Calculated properties

## NiPtO3 [No. 148], (11-20) surface plane, 7.7 Å thick layer
GGA-PBEsol results
remark: not the ground state
maximum spin magnetic moment on a single atom: 1.283 μ_B

## InGa3AlSb5 [No. 1], neutral missing Sb atom (next to 2 Ga and 2 In), 30-atom cell, μi = μi(pure element)
GGA-PBEsol results
remark: doubtful
formation enthalpy: 2.13 eV

## NbV3Te8 [R-3m], sheet, 1 layer
r2SCAN+D3(BJ) results
formation energy: -0.34 eV/atom

## L10 PtHg, (110) surface plane, 12.6 Å thick layer
HSE06 results
work function: 4.62 eV

## Sr3CaRu2O9 [No. 14]
GGA-PBEsol results
remark: not the ground state; doubtful: the moment doesn't fit the electron count, so bands are partly filled on this k-mesh
density of states N(E) averaged over approximately EF ± 0.4 eV: 0.416 states/eV per atom
spin polarization near the Fermi level: 38.69 %
maximum spin magnetic moment on a single atom: 1.383 μ_B
experiment: ordered moment = 1.77 μB (for Ru, 1.5 K, neutron powder diffraction)

## USbSe [No. 129], (100) surface plane, 10.2 Å thick layer
LDA results
net magnetization: 0.83 μB per atom

## Sc6BSe5 [No. 12], P incorporated on the Se sublattice (site 3 of 3), site fraction 1/15
LDA results
remark: doubtful: it includes the strain energy of another functional's geometry
substitution energy: 0.39 eV

## In4Sn3O12 [P1], Hg substituting for In (site 3 of 4), 1 in 8
HSE06 results
unit-cell parameter a: 6.158 Å
b-axis lattice constant: 6.297 Å
c-axis lattice parameter: 6.257 Å
average nearest-neighbor distance at the 6-coordinate dopant site: 2.266 Å
lattice volume change on a per-atom basis: 0.763 %

## Y2HfO5 [Cmcm], (001) surface, 16.1 Å film
LDA results
EA: 1.57 eV

## NiRu2Cu2Al5 [No. 8]
r²SCAN results
average volume per atom: 14.0 Å³/atom

## CsAuTe [No. 51], (001) surface plane, 7.3 Å thick layer
PBEsol+D3(BJ) results
E_vac − E_VBM: 2.98 eV

## Hf2TaNbC4 [No. 166], neutral antisite Ta on the Nb sublattice, 32-atom cell, μi = μi(pure element)
GGA-PBEsol results
formation enthalpy: -0.19 eV

## Sc4Pd2CuIn [R-3m], (10-10) surface, 5.4 Å film
HSE12 results
work function: 3.41 eV

## Y3NiCu2Al3 [No. 189], (10-10) surface plane, 12.0 Å thick layer
HSE06 results
remark: doubtful: it includes the strain energy of another functional's geometry
specific surface energy: 1.43 J m-2

## Ti2Ta2CoAl7 [No. 44]
HISS results
density of states N(E) averaged over approximately EF ± 0.4 eV: 0.319 states/eV per atom
spin polarization near the Fermi level: -3.18 %
maximum spin magnetic moment on a single atom: 1.933 μ_B

## Sc2SbTe [P4/mmm], P substituting for Te, 1 in 8
vdW-DF3-opt2 results
remark: doubtful: it includes the strain energy of another functional's geometry
substitution energy: -0.88 eV